At the PBEsol level, Rb3KZn2Sn2 (Pm, no. 6) shows a formation energy of -0.15 eV per atom.

As measured, InAs (wurtzite, P63mc) has a band gap of 0.48 eV (nanostructure, 10 K, polarized photocurrent spectroscopy). At the B3LYP level, 2H-indium(III) arsenide shows a calculated widest gap near the Fermi level of 0.730 eV and a calculated gap between filled and empty levels of 0.730 eV.

At the HSE03 level, LaCuO3 (R-3c) shows a density of states within about 0.4 eV of the Fermi level of 0.200 states/eV per atom.

According to r2SCAN, BaMgCu2 (P63/mmc) has a density of states within about 0.2 eV of the Fermi level of 0.559 states/eV per atom.

At the HISS level, the (100) surface of Co3Pt4Ni (I4/mmm, no. 139) (3.8-Å-thick slab) (remark: doubtful: it includes the strain energy of another functional's geometry) shows a surface energy of 1.95 J/m².

As measured, undoped CdTe (zinc blende, F-43m) has a band gap of 1.5 eV. At the DD-RSH-CAM level, a Ta dopant on a Cd site in zinc-blende cadmium telluride (1 out of 16) (remark: doubtful) shows a calculated widest gap near the Fermi level of 0.837 eV.

According to r2SCAN, a neutral vacant O site in CaBi2O6 (P-31m, no. 162) (relative to the pure elements, supercell of 27 atoms) has a formation energy of 1.79 eV.

At the HSEsol level, Hf2CoAu (P21/m) shows a density of states within about 0.2 eV of the Fermi level of 0.446 states/eV per atom.

At the HSEsol level, O substituting for S in a sheet of BiSF (25% O) shows a calculated widest gap near the Fermi level of 2.453 eV and a calculated gap between filled and empty levels of 2.453 eV.

According to r2SCAN, SrAg2In5 (Immm, no. 71) has a volume of 25.2 Å³ per atom.

According to PET-OMat-S (machine-learned potential), the (110) surface of ScTaRuFe (F-43m) (6.6 Å film) has a surface energy of 2.16 J/m².

According to r2SCAN+D3(BJ), TiVSn2Se8 (P1) has a density of states within about 0.4 eV of the Fermi level of 0.331 states/eV per atom, a spin polarisation near the Fermi level of 31.04 % and a largest spin moment on one atom of 1.236 μB.

At the r2SCAN level, a Bi dopant on a Mg site in BaMgH4 (Cmcm, no. 63) (1 out of 8) shows a net spin moment of the cell of 1 μB.

According to MEAM (force field), the (010) surface of Pt5Cu7 (C2/m, no. 12) (4.0-Å-thick slab) has a surface energy of 1.53 J/m².

At the r2SCAN level, Hf2Ta2NbC5 (I4/mmm, no. 139) shows a lattice constant a of 3.206 Å and a lattice constant c of 22.62 Å.

According to r2SCAN, the (11-20) surface of RbScHgBr6 (P312) (10.6 Å film) has an ionization potential of 7.18 eV.